{"compound": "lithium zinc thiophosphate (LiZnPS4)", "space_group": "#113", "method": "r²SCAN+rVV10", "ΔH_f [eV per atom]": -0.76}
{"compound": "chromium niobium tungsten oxide Cr2NbWO8", "space_group": "#5", "method": "r2SCAN", "ΔH_f [eV per atom]": -2.50}
{"compound": "cesium manganese antimonide CsMn2Sb2", "space_group": "#139", "method": "PBE", "ΔH_f [eV per atom]": -0.10}
{"compound": "Cu3SbS3", "space_group": "R3c", "method": "HSE06", "ΔH_f [eV per atom]": -0.30, "measured": "Cu3SbS3 (P21/c): formation enthalpy -189.3 kJ/mol (powder, 298 K, EMF with solid electrolyte)"}
{"compound": "cesium zinc sulfide Cs2Zn3S4", "space_group": "#72", "method": "r²SCAN+rVV10", "ΔH_f [eV per atom]": -1.19}
{"compound": "CrV2N3", "space_group": "R-3m", "system": "no spin", "method": "PBE", "ΔH_f [eV per atom]": -0.91}
{"compound": "silver calcium fluoride AgCaF5", "space_group": "#2", "method": "r2SCAN", "ΔH_f [eV per atom]": -2.48}
{"compound": "barium titanium antimonide BaTi3Sb5", "space_group": "#191", "system": "ISPIN = 1", "method": "r2SCAN", "ΔH_f [eV per atom]": -0.63}
{"compound": "nickel tantalate (NiTa2O6)", "space_group": "#136", "method": "r2SCAN", "ΔH_f [eV per atom]": -2.69}
{"compound": "ordered MgTe0.5Se0.5", "space_group": "#122", "method": "HSE06+D3", "ΔH_f [eV per atom]": -1.18}
{"compound": "AlSeCl", "space_group": "#29", "method": "r²SCAN+rVV10", "ΔH_f [eV per atom]": -1.37}
{"compound": "La-Ni-Pt compound LaNi2Pt3", "space_group": "#191", "method": "PBE", "ΔH_f [eV per atom]": -0.67}
{"compound": "mercury tantalum fluoride Hg3TaF6", "space_group": "#162", "method": "r²SCAN+rVV10", "ΔH_f [eV per atom]": -2.43}
{"compound": "manganese trifluoride (MnF3)", "space_group": "#12", "method": "r²SCAN+U", "ΔH_f [eV per atom]": -2.67, "measured": "MnF3 (C2/c): formation enthalpy -261 kcal/mol (298.15 K)"}
{"compound": "Bi2TeO6", "space_group": "#14", "method": "r2SCAN", "ΔH_f [eV per atom]": -1.26}
{"compound": "francium iron fluoride FrFe2F7", "space_group": "#123", "method": "r²SCAN+U", "ΔH_f [eV per atom]": -2.74}
{"compound": "Mn-Zn-Al compound Mn4Zn3Al", "space_group": "#229", "method": "r2SCAN", "ΔH_f [eV per atom]": -0.13}
{"compound": "Mg-Ti-Al compound MgTi6Al", "space_group": "#187", "method": "r2SCAN", "ΔH_f [eV per atom]": -0.06}
{"compound": "cesium chloride Cs4Cl3", "space_group": "#123", "method": "PBE", "ΔH_f [eV per atom]": -1.70}
{"compound": "cesium potassium vanadium fluoride Cs2KVF6", "space_group": "#139", "method": "PBE", "ΔH_f [eV per atom]": -2.90}
{"compound": "KCo2In9", "space_group": "P6/mmm", "method": "r2SCAN", "ΔH_f [eV per atom]": -0.11}
{"compound": "RbTaO2F2", "space_group": "P4/mmm", "method": "r²SCAN+rVV10", "ΔH_f [eV per atom]": -3.24}
{"compound": "Tl2SBr6", "space_group": "Fm-3m", "method": "r²SCAN+rVV10", "ΔH_f [eV per atom]": -0.45}
{"compound": "barium lead thorium oxide Ba2PbThO6", "space_group": "#225", "method": "r2SCAN", "ΔH_f [eV per atom]": -2.76}